At the PBEsol level, Cu₂ZnSnSTeSe₂ in P1 shows a mean distance from Te to its 4 nearest neighbours of 2.620 Å.
At the LDA level, BaSrZrRuO₆ in Cm shows a density of states within about 0.4 eV of the Fermi level of 0.371 states/eV per atom, a spin polarisation near the Fermi level of -16.31 % and a largest spin moment on one atom of 0.933 μB.
At the PET-OMAD-S+D3(BJ) (machine-learned potential) level, CdS(10-10) in P6₃/mmc (13.2 Å slab) shows a surface energy of 0.86 J/m².
At the PBE+D3(BJ) level, a neutral Se vacancy defect (site 2 of 2) in ordered InTe₀.₂₅Se₀.₂₅S₀.₅ in P3m1 (48 atoms per supercell) shows a mean outward shift of the defect site's first shell of neighbours of -0.397 Å and a largest shift of a host atom of 0.398 Å.
According to PBEsol, RuCoGeSi(1 0 0) in P2₁ (13.9 Å slab) has a density of states within about 0.2 eV of the Fermi level of 0.555 states/eV per atom, a spin polarisation near the Fermi level of -11.49 % and a largest spin moment on one atom of 0.608 μB.
At the r2SCAN level, CoPd(10-10) in P-3m1 (6.8 Å slab) shows a density of states within about 0.2 eV of the Fermi level of 0.747 states/eV per atom, a spin polarisation near the Fermi level of -64.07 % and a largest spin moment on one atom of 2.109 μB.
At the r2SCAN level, NiZnAl₄(1 0 0) in I422 (9.1 Å slab) shows a work function of 4.23 eV.
At the PBE level, ordered Hf₀.₅Zr₀.₅SeTe in Pm (remark: doubtful: it includes the strain energy of another functional's geometry) shows an energy of formation of -1.08 eV per atom.
At the LDA level, a neutral Pb vacancy in PbSnO2 in I-4m2 (32-atom cell, from the pure elements) (remark: doubtful: it includes the strain energy of another functional's geometry) shows a defect formation energy of 2.54 eV.
According to PBEsol, RuCoSi₂(1 0 0) in P2₁ (13.7 Å slab) has a work function of 4.53 eV.
At the PET-OMat-S (machine-learned potential) level, Mo2CoS4 in C2/m shows a volume of 15.3 Å³ per atom. Experiment gives Mo2CoS4 (C2/m) a volume of 15.82 Å³/atom (diffraction).
At the PBEsol level, Hg on the In site in ordered In₀.₅Al₀.₅P₀.₅As₀.₅ in R3m (1/7 substitution) shows a substitution energy of 1.41 eV.
According to HSE06@PBE, N substituting for O in α-LiGaO2 in R-3m (1 in 14) has a calculated widest gap near the Fermi level of 2.796 eV, a calculated gap between filled and empty levels of 2.097 eV, a net spin moment of the cell of 1 μB and a largest spin moment on one atom of 0.249 μB. In the lab, undoped LiGaO2 (orthorhombic, Pna21) shows a band gap of 5.6 eV.
According to PBEsol, Sc on the Hf site in CaHfAs₂ in R-3m (-0.5% equibiaxial strain in (0001) ∥ cubic {111}, replacing 1 in every 7) has a lattice constant a of 3.868 Å, a lattice constant c of 20.31 Å, a mean distance from the doped site to its 6 nearest neighbours of 2.727 Å and a change in volume per atom of 0.266 %.
At the PBE level, ordered SrZr₀.₅Ti₀.₅O₃(1 0 0) in I4/m (8.5 Å slab) shows a mean distance to the nearest neighbour of 2.060 Å, a distance between the film's outermost nuclei of 7.729 Å and a shortest distance between two atoms of 1.774 Å.
According to PBE, MgPb₄SnS₆(1 1 0) in P2/m (3.6 Å slab) has a surface energy of 0.38 J/m².
At the r2SCAN level, InN(1 1 0) in F-43m (10.6 Å slab) shows an ionization potential of 5.33 eV.
At the PBE level, a free-standing 2D crystal of ordered In₀.₅Ga₀.₅S₀.₅Te₀.₅ (remark: doubtful) shows an ionization potential of 5.21 eV.
At the PET-OMat-S (machine-learned potential) level, LiSr₄GaAs₄ in Cm shows a bulk modulus of 36 GPa.
According to revTPSS, Ag substituting for Pd in FePdSi4 in R-3m (1 in 4) has a density of states within about 0.4 eV of the Fermi level of 0.334 states/eV per atom.
At the PET-OMat-S (machine-learned potential) level, HfCoNiSi₂(1 0 0) in I-4m2 (3.7 Å slab) shows a surface energy of 2.06 J/m².
At the PET-MAD-S 1.6+D3(BJ) (machine-learned potential) level, BiSb₃Se₂Te₄ in Cm shows a volume of 31.4 Å³ per atom.
At the PBE level, the (110) surface of fluorite-type LuH2 in Fm-3m (3.5 Å film) (remark: doubtful: it includes the strain energy of another functional's geometry) shows a surface energy of 1.15 J/m².
At the r2SCAN level, a neutral Pb-on-Ba antisite in Ba₂PbTiO₆ in P4mm (40-site supercell, all Δμ = 0 relative to the elemental phases) shows a defect formation energy of 4.41 eV.
At the PET-OMat-S+D3(BJ) (machine-learned potential) level, a neutral S vacancy defect in Hf₃SSe₅ in P3m1 (63-site supercell, all Δμ = 0 relative to the elemental phases) shows a defect formation energy of 3.74 eV.
At the RPBE level, HfSnS₄(1 0 0) in P2₁ (12.4 Å slab) shows a calculated smallest direct gap of 0.669 eV.
According to PBE, Ge₂PbC₃ in P3m1 has a density of states within about 0.4 eV of the Fermi level of 0.217 states/eV per atom.
According to PBEsol, a neutral Cd vacancy defect in CdTe in I-4m2 ((001) biaxial strain ε = +0.75%, 32-atom cell, Te-rich limit) has a defect formation energy of 1.56 eV.
At the SevenNet-l3i5 (machine-learned potential) level, a neutral Al vacancy defect (next to 6 Al and 8 Ru) in Ru₅CuAl₆ in Cmmm (24-site supercell, all Δμ = 0 relative to the elemental phases) shows a defect formation energy of 4.33 eV.
At the PBEsol level, VPtNi in C2/c shows a density of states within about 0.2 eV of the Fermi level of 0.778 states/eV per atom.
At the PBEsol level, zinc-blende AlP(1 1 0) (9.7 Å slab) shows an ionization potential of 5.72 eV.
According to LDA, a (0001)-oriented slab of CoNi₂ (roughly 12 Å in thickness, a {111} face of the cubic parent, outermost nickel substituted with platinum) has a calculated band gap of 0.00 eV.